{"compound": "BaReN3", "space_group": "Cmcm", "system": "on the lattice of BaMnN3", "method": "MS-PBEl", "density of states within about 0.2 eV of the Fermi level [states/eV per atom]": 0.284}
{"compound": "CaBeF4 (calcium fluoroberyllate)", "space_group": "I4_1/a", "system": "[110]–[001] shear strain: +1.8%", "method": "r²SCAN", "static permittivity": 7.0}
{"compound": "WMoS6", "space_group": "C2/m", "method": "LDA", "bulk modulus [GPa]": 96}
{"compound": "ZnBaTe2O7", "space_group": "Ama2", "system": "-3% equibiaxial strain in (001), other strain components zero", "method": "HSE", "theoretical smallest direct gap [eV]": 3.886, "energy relative to the unstrained cell [meV/atom]": 18.63, "mean in-plane stress, positive in tension [GPa]": -7.433}
{"compound": "NbSe4", "space_group": "P4/mcc", "method": "PBEsol+DMFT", "largest lasting moment of a d shell in the paramagnet [μB]": 0.058, "largest instantaneous moment of a d shell [μB]": 1.687, "mass enhancement of the quasiparticles": 1.056}
{"compound": "MgRuGa", "space_group": "I4mm", "method": "r²SCAN", "volume [Å³/atom]": 15.2}
{"compound": "Mo2ReS4SeTe", "space_group": "Cm", "method": "r2SCAN+D3(BJ)", "volume [Å³/atom]": 19.5}
{"compound": "AlPS2Se2", "space_group": "P1", "method": "GGA-PBEsol", "remark": "doubtful", "hole mass (harmonic mean over directions) [m_e]": 0.813}
{"compound": "In2RhNd", "space_group": "Cmcm", "method": "SevenNet-l3i5 (machine-learned potential)", "volume [Å³/atom]": 23.2}
{"compound": "VMo", "space_group": "P4/nmm", "system": "4 + 4 superlattice", "method": "GGA-PBEsol", "volume [Å³/atom]": 14.2}
{"compound": "AlFe2Ge", "space_group": "P4/mmm", "method": "r²SCAN", "net moment [μB/atom]": 0.08}
{"compound": "PtHfSi", "space_group": "F-43m", "system": "uniaxial strain ∥ [001]: -2%", "method": "PET-MAD-S 1.6 (machine-learned potential)", "volume [Å³/atom]": 18.5, "experiment": "unstrained PtHfSi (Pnma): volume 15.91 Å³/atom (diffraction)"}
{"compound": "CrRh4CuGa2", "space_group": "P4/mmm", "system": "at 5 GPa", "method": "PET-OMat-S (machine-learned potential)", "highest zone-centre vibration of the computed cell [cm⁻¹]": 261.9}
{"compound": "MoTiCN", "space_group": "P-6", "system": "lattice fixed to that of ZrMoCN", "method": "r²SCAN", "mean distance to the nearest neighbour [Å]": 2.095, "mean distance from the Ti site to its first shell of neighbours [Å]": 2.221}
{"compound": "HgZn3SSe2Te", "space_group": "Pmm2", "method": "GGA-PBEsol", "longitudinal speed of sound in a polycrystal [km/s]": 3.887, "transverse speed of sound in a polycrystal [km/s]": 1.992, "elastic Debye temperature [K]": 229.3}
{"compound": "ZnMgTe2", "space_group": "Pmc2_1", "method": "vdW-DF-C09", "volume [Å³/atom]": 31.4}
{"compound": "Al6SbAs5", "space_group": "Cm", "method": "GGA-PBEsol", "volume [Å³/atom]": 24.6}
{"compound": "Au2InSb", "space_group": "R-3m", "method": "HSEsol", "density of states within about 0.2 eV of the Fermi level [states/eV per atom]": 0.376, "mean Fermi velocity [10⁵ m/s]": 12.60}
{"compound": "ScRbO2", "space_group": "P6_3/mmc", "system": "3 GPa", "method": "HSE", "theoretical smallest direct gap [eV]": 5.602}
{"compound": "ZnCd3Te3S", "space_group": "Cm", "method": "r²SCAN", "hole mass (harmonic mean over directions) [m_e]": 0.247}
{"compound": "TlLaSSe", "space_group": "P-6m2", "method": "SevenNet-l3i5 (machine-learned potential)", "energy of formation [eV/atom]": -1.49}
{"compound": "Zn4Li5", "space_group": "P-3m1", "method": "MACE-MPA-0 (machine-learned potential)", "lowest optical phonon at the zone centre (negative if imaginary) [cm⁻¹]": 73.00}
{"compound": "Au6PdCd", "space_group": "I4/mmm", "method": "LDA", "theoretical band gap [eV]": 0.00}
{"compound": "La2Al", "space_group": "P4/mmm", "method": "r²SCAN", "volume [Å³/atom]": 30.9}
{"compound": "FeNi2Cu", "space_group": "P4/mmm", "system": "on the lattice of FePd2Cu", "method": "HSE", "remark": "without LO-TO splitting", "top optical phonon [cm-1]": 205}
{"compound": "PdZr", "space_group": "P4/nmm", "method": "EAM (force field)", "remark": "doubtful: it relaxed to a cell whose proportions differ from the given one's by over 8%; without LO-TO splitting", "top optical phonon [cm-1]": 193}
{"compound": "Sc2SnSe4", "space_group": "R-3m", "method": "rVV10", "shear modulus (Hill average) [GPa]": 18.85, "Young's modulus (Hill average) [GPa]": 48.62, "elastic constant C11 [GPa]": 82.86, "elastic constant C12 [GPa]": 27.36, "elastic constant C13 [GPa]": 20.43}
{"compound": "Al2Ti", "space_group": "P6_222", "system": "lattice fixed to that of TiSi2", "method": "r²SCAN", "density of states within about 0.2 eV of the Fermi level [states/eV per atom]": 1.161}
{"compound": "IrRuMoO6", "space_group": "P3m1", "system": "(0001)-plane biaxial strain: +1%", "method": "HSE", "density of states within about 0.2 eV of the Fermi level [states/eV per atom]": 0.163, "spin polarisation near the Fermi level [%]": 24.85, "largest spin moment on one atom [μB]": 1.399, "energy relative to the unstrained cell [meV/atom]": 3.646, "mean in-plane stress, positive in tension [GPa]": 5.997}
{"compound": "AlAgZr2", "space_group": "P4/mmm", "method": "OFR2", "theoretical band gap [eV]": 0.00}
{"compound": "VLiNa2S2Se2", "space_group": "P2", "method": "PET-MAD-S 1.6 (machine-learned potential)", "energy of formation [eV/atom]": -1.16}
{"compound": "AuAgC2N2S2", "space_group": "Pmn2_1", "method": "HSE", "mean electron mass [m_e]": 0.72}